Simulation summary

TiFeCl6 (space group R3), sheet, 1 layer by rev-vdW-DF2 → cleavage energy 0.24 J/m²
PtPdSi2 (space group Pmn21), O_i[0], 32-atom cell, from the pure elements by DFT (LDA) → defect formation energy -1.11 eV
MgCdS2(11-20) (space group P3m1), 4.1 Å film by DFT (r2SCAN) → surface energy 0.47 J/m²
ceric oxide (space group I41/amd) by DFT (LDA) → lattice constant a 4.230 Å, lattice constant c 11.61 Å
HfTiGe2Si2 (space group F222), (110) surface, 4.3 Å film by DFT-PBE → density of states within about 0.2 eV of the Fermi level 0.635 states/eV per atom
SnSiO4 (space group C2221), Cl_O (site 2 of 2), 12.5% Cl by DFT (LDA) → net spin moment of the cell 1 μB
ScInO3(0001) (space group R-3), 9.6 Å film by DFT (LDA) → electron affinity 3.77 eV
vacancy-ordered double perovskite cesium hexachlorotellurate(IV), (111)-oriented surface, 12.5 Å film by DFT (r2SCAN) → calculated band gap 3.06 eV [experimental value: bulk Cs2TeCl6 (Fm-3m): optical gap = 2.51 eV (powder, optical absorption edge)]
CsRbPdBr3Cl3 (space group C2) by PET-OMAD-S+D3(BJ) (machine-learned potential) (remark: doubtful: the cell and its end members may not have kept one structure) → energy of mixing from CsRbPdCl6 and CsRbPdBr6 in the F-43m structure 4.054 meV/atom
In2Ga2AlP5 (space group R3m) by DFT-PBE → mean electron mass 0.09 electron masses
MgCdZn4O6 (space group P3m1), neutral Zn vacancy (site 3 of 4), 36-atom cell by DFT (LDA) → mean outward shift of the defect site's first shell of neighbours 0.230 Å, largest shift of a host atom 0.262 Å
HfZrO4 (space group Cmmm), (100) surface, 6.9 Å film by DFT-PBE → electron affinity 3.38 eV
BiSb3Te6, sheet by DFT-PBEsol → ionization potential 5.08 eV
CsKF2 (space group P4/mmm) by DFT (r2SCAN) → highest zone-centre vibration of the computed cell 211.2 cm⁻¹
PtPd3Ni2Si3 (space group Amm2), neutral Pd vacancy (site 2 of 2), 36-atom cell by DFT (r2SCAN) → density of states within about 0.4 eV of the Fermi level 0.237 states/eV per atom
WMo2(001) (space group Fmmm), 13.3 Å film by DFT-PBEsol → work function 4.62 eV
Li2CoCl4 (space group Cmmm) by DFT-PBEsol (remark: doubtful: the run may have ended in a false, metastable or unconverged electronic or spin state) → lattice constant a 7.155 Å, lattice constant b 10.04 Å, lattice constant c 3.561 Å [experimental value: a = 7.139, b = 10.19, c = 3.594 Å (low temperature orthorhombic, 3.5 K, neutron powder diffraction, on the paper's own axes)]
Hf2ZrCN2 (space group P-3m1), V_C[0], 24-atom cell, from the pure elements by DFT (r2SCAN) → defect formation energy 2.44 eV
WSeTe, P substituting for Se in a sheet, 1 in 12 by hybrid DFT (HSE06) (remark: doubtful) → electron affinity 4.85 eV
PdNiBi2 (space group P-3m1) by PET-OMat-S (machine-learned potential) → lowest optical phonon at the zone centre (negative if imaginary) 86.43 cm⁻¹
SiGe5C6(10-10) (space group P31m), 4.8 Å film by rVV10 → ionization potential 4.86 eV
NbW(100) (space group Cmmm), 11.2 Å film by DFT-PBE (remark: doubtful: it includes the strain energy of another functional's geometry) → surface energy 3.30 J/m²
Ga6Al2P7As (space group P3m1), P_Ga[0] (site 2 of 6), 48-atom cell by HSE06@PBE (remark: doubtful) → calculated widest gap near the Fermi level 0.603 eV
Si4C (space group R3m), (11-20) surface, 5.2 Å film by DFT (r2SCAN) → density of states within about 0.2 eV of the Fermi level 0.165 states/eV per atom
Ge2SSe (space group Pmc21) by DFT (LDA) (remark: doubtful: it includes the strain energy of another functional's geometry) → energy of formation -0.28 eV per atom
IrCoAl4 (space group P4/mmm), V_Al[0], 24-atom cell by DFT (r2SCAN) → density of states within about 0.4 eV of the Fermi level 0.338 states/eV per atom
zirconium titanate (space group I-4m2) by DFT-PBEsol (remark: doubtful: it includes the strain energy of another functional's geometry) → energy of formation -3.29 eV per atom [experimental value: ZrTiO4 (Pbcn): formation enthalpy = -2024.1 kJ/mol, or -3.4964 eV/atom (298 K)]
Ta2NbCN2 (space group Amm2) by DFT (LDA) → volume 11.3 Å³ per atom
indium monoiodide(100) (space group Cmcm), 9.5 Å film by DFT-PBEsol → surface energy 0.17 J/m²
hafnium oxysulfide(001) (space group P213), 8.4 Å film by DFT (LDA) → electron affinity 3.41 eV
Mo3S4Se2 (space group Cm) by MACE-MPA-0+D3(BJ) (machine-learned potential) → bulk modulus 81 GPa
lithium metatantalate (space group Cmcm), F_O (next to 2 Li and 1 Ta), 8.33% F by DFT-PBEsol → lattice constant a 6.451 Å, lattice constant b 7.868 Å, lattice constant c 5.599 Å, mean distance from the doped site to its 3 nearest neighbours 2.185 Å, change in volume per atom 1.672 %